First-principles data

We ran DFT-r2SCAN on orthorhombic YF3 (space group Pnma) (remark: without LO-TO splitting) and found that its highest Γ-point phonon frequency is 510 cm-1. Experimentally, it has a highest zone-centre phonon of 514 cm⁻¹ (295 K, polarized Raman).